Calculated properties

Fr4ClBr3 (Pm-3m) was studied in PET-MAD-S 1.6 (machine-learned potential), where its V/N equals 49 Å3/atom.
Within HSE12s, In<sub>4</sub>BSb<sub>5</sub> (Imm2, #44) is found to have a V/N of 31 Å3/atom.
the Pd-Ni-Al compound PdNi<sub>2</sub>Al (P4/mmm, #123) (pressure: 5 GPa) was studied in EAM (force field), where its V/N equals 13 Å3/atom.
Within optB88-vdW, ordered Cs<sub>2</sub>Cd<sub>0.5</sub>Hg<sub>0.5</sub>Br (Amm2, #38) is found to have a V/N of 51 Å3/atom.
tungsten niobium carbide (W<sub>4</sub>NbC<sub>5</sub>) (Amm2, #38) was studied in HSEsol, where its V/N equals 10 Å3/atom.
Within r2SCAN, ordered In<sub>0.6</sub>Ga<sub>0.4</sub>As<sub>0.8</sub>Sb<sub>0.2</sub> (R3m, #160) (pressure: 3 GPa) is found to have a V/N of 26 Å3/atom.
beta-molybdenum digermanide was studied in MS-PBEl, where its V/N equals 15 Å3/atom. Experimentally, MoGe2 (Pnma) has a volume of 15.65 Å³/atom (diffraction).
Cd2ZnSSe2 (P3m1) was studied in PBEsol, where its V/N equals 25 Å3/atom.
Within HSEsol, Pb<sub>3</sub>ZnSe<sub>3</sub>Te (R3m, #160) is found to have a V/N of 27 Å3/atom.
GdOH (P4/nmm, #129) was studied in HSE06, where its V/N equals 11 Å3/atom.
Within r2SCAN, TiNiGe (P-6m2) is found to have a V/N of 14 Å3/atom.
the Sc-Ag-Cu-Zn compound ScAgCuZn (F-43m, #216) was studied in PET-MAD-S 1.6 (machine-learned potential), where its V/N equals 16 Å3/atom.